Computed values

| crystal | space group | system | theory | E_vac − E_CBM [eV] | measured |
|---|---|---|---|---|---|
| wurtzite CdSe | P63mc | (11-20) surface, 4.3 Å film | DFT (PBEsol) | 3.8 | CdSe (P63mc): electron affinity 4.87 eV (photoemission ionisation energy minus band gap) |
| GaCl2 | Pnna | (001) surface, 14.2 Å film | DFT (PBEsol) | 3.4 | - |
| (010)-oriented Li4SiGeO6 surface | Cm | 4.7 Å thick film | HSE06@PBE | 1.5 | - |
| (010)-oriented GeSi2N4 surface | P2_1/m | 6.0 Å thick film | HSE06@PBE | 4.1 | - |
| (10-10)-oriented gallium(III) nitride surface | - | 8.4 Å thick film | DFT (PBE) | 4.2 | electron affinity 4.06 eV ((10-10) face, scanning tunnelling spectroscopy in vacuum) |
| (010)-oriented anticotunnite rubidium sulphide surface | - | 5.0 Å thick film | SCAN | 0.7 | - |
| (100)-oriented GaAl2P3 surface | I-4m2 | 3.9 Å thick film | r2SCAN meta-GGA | 3.6 | - |
| (100)-oriented ordered Sn0.5Si0.5O2 surface | P-42_1m | 8.9 Å thick film | HSE06@PBE | 5.0 | - |
| WS2 | - | sheet | HSE06 hybrid DFT | 3.8 | - |
| BP | P63/mmc | sheet, 1 layer | HSE06 hybrid DFT | 4.1 | - |
| orthorhombic MgGeN2 | Pna21 | (100) surface, 5.5 Å film | HSE06@PBE | 3.1 | - |
| (11-20)-oriented Al2GaP2As surface | P3m1 | 7.8 Å thick film | HSE06@PBE | 4.0 | - |
| AlGa2B3N6 | Cm | (010) surface, 4.3 Å film | DFT-LDA | 4.6 | - |
| NaAlAsI | Fmmm | (110) surface, 14.7 Å film | DFT (PBE) | 3.7 | - |
| (11-20)-oriented wurtzite boron nitride surface | - | 5.1 Å thick film | DFT (PBEsol) | 2.8 | BN (cubic, F-43m): electron affinity -0.3 eV |
| Rb2CaH4 | - | film, in (001) orientation,, about 15 Å thick, with bromine in place of the outermost hydrogen | rev-vdW-DF2 | 2.4 | - |